compound & symmetry & measured & method & remark & V/N [Å3/atom] \\
\hline
TaWB & P4/mbm & - & PET-OMat-S (machine-learned potential) & - & 13.1 \\
Zr3GeO8 & P-43m & Zr3GeO8 (I-42m): volume 10.91 Å³/atom (diffraction) & rigid-ion Morse (force field) & - & 11.0 \\
NaFeGe2O6 & C2/c & - & r2SCAN+rVV10 & not the ground state & 11.6 \\
BaAgPb & Cmcm & - & SevenNet-l3i5 (machine-learned potential) & - & 34.8 \\
HfVSe3Te & Pm & - & rev-vdW-DF2 & doubtful: the cell isn't fully relaxed & 23.5 \\
LiAgHgSnS3Te & P1 & - & PBEsol & - & 25.0 \\
SrSiV2O8 & P-3 & - & PBEsol & - & 13.3 \\
ScBi2O4I & P4/mmm & - & PBEsol & - & 17.1 \\
TlSbTe2 & C2/m & TlSbTe2 (R-3m): volume 32.93 Å³/atom (diffraction) & SevenNet-l3i5 (machine-learned potential) & - & 34.8 \\
ZrSn3Te7S & Pm & - & rev-vdW-DF2 & - & 30.8 \\
Sr2Pd4InGa & C2/c & - & PBEsol & - & 22.2 \\
Ti5GaSb2 & I4/mcm & - & PET-OMat-S (machine-learned potential) & - & 17.8 \\
Ga3AlP3As & Pmm2 & - & r2SCAN & - & 20.9 \\
Ta2V6Pd & Immm & - & HSE06 & - & 14.3 \\
SrAu2SnS4 & I222 & - & PBEsol & - & 24.5 \\
MnZn12 & Im-3 & - & MACE-MPA-0 (machine-learned potential) & - & 15.4 \\